Computed values

HfNbFe₄ [F4̄3m]
functional: SevenNet-0 (machine-learned potential)
volume: 13.8 Å³ per atom

6H-PbI2 [P3m1]
functional: DFT (LDA)
volume: 39.3 Å³ per atom
expt.: volume = 41.84 Å³/atom (diffraction)

CoPd [P3m1], -1% biaxial strain in the (11-20) plane
functional: SevenNet-0 (machine-learned potential)
volume: 13.4 Å³ per atom

ZrSi₄C₃Ge₂ [R3m]
functional: r2SCAN+rVV10
volume: 14.1 Å³ per atom

Hf₄Si₃Ge [P2/m]
functional: DFT-PBE
volume: 18.1 Å³ per atom

carbon dioxide [C2], -3% biaxial strain in the (001) plane
functional: DFT-PBEsol
volume: 8.9 Å³ per atom
expt.: unstrained CO2 (Pa-3): volume = 14.82 Å³/atom (150 K, diffraction)

rock-salt zinc oxide [Fm3̄m]
functional: DFT-PBEsol
volume: 9.8 Å³ per atom
expt.: ZnO (P63mc): volume = 11.80 Å³/atom (diffraction)

Na12Au2CuAgO8 [Amm2], -2% biaxial strain in the (001) plane
functional: DFT-PBE
volume: 17.8 Å³ per atom

hexagonal delafossite copper scandium oxide, -2% biaxial strain in the (0001) plane
functional: DFT-PBEsol
volume: 12.2 Å³ per atom
expt.: unstrained CuScO2 (P63/mmc): volume = 12.74 Å³/atom (290 K, diffraction)

Mn₃Co₃Pt₂ [P4mm]
functional: DFT-PBE
remark: not the ground state
volume: 13.3 Å³ per atom

Cd₄HfSnO₈ [P2/m], at 7.5 GPa
functional: DFT-PBE
volume: 12.7 Å³ per atom

In₂GaAlN₄ [P2₁]
functional: GFN1-xTB (tight binding)
volume: 14.8 Å³ per atom

LaMnSi₂O₇ [Cmme]
functional: PBE+U
volume: 11.9 Å³ per atom

NbMo₃S₈ [Pmm2], +4.5% uniaxial strain along [001]
functional: GFN1-xTB (tight binding)
remark: doubtful: it relaxed to a cell whose proportions differ from the given one's by over 8%
volume: 17.8 Å³ per atom

Au2P [Fd-3m]
functional: DFT-PBE
volume: 19.3 Å³ per atom

sodium telluride [Fm3̄m], +0.8% uniaxial strain along [111]
functional: SCAN
remark: doubtful: the cell may not be fully relaxed
volume: 31.9 Å³ per atom
expt.: unstrained Na2Te (Fm-3m): volume = 32.60 Å³/atom (diffraction)